[DFT (PBEsol)] Ge5C3 [P-43m]: Voigt–Reuss–Hill shear modulus = 99.04 GPa, modulus of elasticity (Hill average) = 238.7 GPa, elastic constant C11 = 234.4 GPa, elastic constant C12 = 85.07 GPa, elastic constant C44 = 119.7 GPa, Poisson's ratio ν_H in the Hill approximation = 0.205
[SevenNet-l3i5 (machine-learned potential)] rutile SnO2, (110) biaxial strain, ε = +2.4%: cell volume per atom = 13.1 Å^3/atom [measured: unstrained SnO2 (P42/mnm): volume 11.92 Å³/atom (diffraction)]
[LAK] cubic tungsten oxide WO3 [Pm-3m]: relative energy E_rel (reference: P6/mmm structure) = -11.06 meV atom⁻¹
[DFT (PBE)] wurtzite SiGe [P63mc], under uniaxial strain of -3.6% in the [0001] direction, other dimensions fixed (remark: without LO-TO splitting): top zone-centre optical mode = 418 cm-1 [measured: Si0.5Ge0.5 (diamond-type random alloy, Fd-3m): highest zone-centre phonon 490 cm⁻¹ (film, 300 K, Raman scattering)]
[DFT (PBE)] cubic Si5C3 [P-43m], (001) biaxial strain, ε = +3%: strain energy per atom = 19.78 meV atom⁻¹, average in-plane stress (tensile positive) = 8.342 GPa
[DFT (PBEsol)] trigonal indium gallium nitride InGaN2 [P3m1]: Debye temperature from elastic wave velocities = 458.1 K
[DFT (PBE)] La3Pb [Pm-3m]: lowest ω_opt(Γ) (< 0 if imaginary) = 72.26 cm-1
[DFT (PBEsol)] hexagonal Co-Cu compound CoCu [P-6m2]: magnetization M = 0.82 μB per atom
[DFT-LDA] orthorhombic BAs [Fmm2] (remark: without LO-TO splitting): top zone-centre optical mode = 843 cm-1 [measured: BAs (zinc blende, F-43m): highest zone-centre phonon 697.7 cm⁻¹ (single crystal, Raman spectroscopy)]
[DFT (PBE)] trigonal strontium tin silicide SrSn2Si2 [P-3m1], +2.25% [0001] uniaxial strain (remark: doubtful): N(E) within ~0.2 eV of E_F = 0.275 states/eV per atom
[DFT (PBE)] TaRu2Al [P4/mmm], +3.6% shear strain between [100] and [001]: N(E) within ~0.2 eV of E_F = 0.245 states/eV per atom, Fermi velocity averaged over the Fermi surface = 4.433 10⁵ m/s, strain energy per atom = 6.516 meV atom⁻¹, shear stress τ = 3.888 GPa
[optB88-vdW] hexagonal hafnium sulfide HfS2 [P63mc]: cell volume per atom = 22.4 Å^3/atom
[DFT (PBEsol)] K2LiMnF6 [Fm-3m]: N(E) within ~0.2 eV of E_F = 0.439 states/eV per atom, spin polarization P close to the Fermi level = 100 %, max. atomic spin moment m_s = 3.252 Bohr magnetons
[CHGNet 0.3.0 (machine-learned potential)] rock-salt SrTe, under uniaxial strain of +2% in the [111] direction, other dimensions fixed: strain energy per atom = 0.944 meV atom⁻¹, uniaxial stress (+ tensile, − compressive) = 0.439 GPa
[rVV10] trigonal Ge2Al2O5 [P-3m1]: enthalpy of formation = -1.92 eV atom⁻¹
[PBE0] trigonal calcium zinc phosphide CaZn2P2 [P-3m1], (10-10) biaxial strain, ε = -3%: calculated VBM–CBM gap = 1.81 eV
[EAM (force field)] monoclinic W-Mo compound W5Mo2 [C2/m], (010) biaxial strain, ε = -0.8%: cell volume per atom = 15.7 Å^3/atom
[DFT (PBE)] calcite CaCO3 [R-3c]: lowest ω_opt(Γ) (< 0 if imaginary) = 110.6 cm-1, average high-frequency dielectric constant = 2.719, long-wavelength index of refraction (isotropic average) = 1.649, birefringence Δn (n_e − n_o) = -0.188 [measured: electronic permittivity 2.182 (calcite, along c, extrapolated from visible refractive index, refractive index dispersion), refractive index 1.6 (calcite, at 589 nm, single value), size of the birefringence 0.17 (calcite, at 589 nm)]
[DFT-LDA] GeSi7 [I-42m]: cell volume per atom = 20.3 Å^3/atom
[PET-OMat-S (machine-learned potential)] Lu2Co3Si5 [Ibam]: enthalpy of formation = -0.76 eV atom⁻¹
[HSE06@PBE] rhombohedral sodium tantalum niobium oxide Na2TaNbO6 [R3], +1% [0001] uniaxial strain: calculated minimum direct band gap = 4.597 eV
[DFT (PBEsol)] Li3Ru3PdO8 [R-3m], on the lattice of Li3Fe3PdO8: magnetization M = 0.20 μB per atom
[DFT (PBEsol)] SnGeSiN4 [Pm] (remark: doubtful): hole effective mass (harmonic mean over directions) = 6.589 m₀
[DFT (PBEsol)] monoclinic calcium vanadium nitride Ca2VN3 [C2/c], pressurized to 4 GPa: lowest ω_opt(Γ) (< 0 if imaginary) = 78.39 cm-1, average high-frequency dielectric constant = 7.174, long-wavelength index of refraction (isotropic average) = 2.678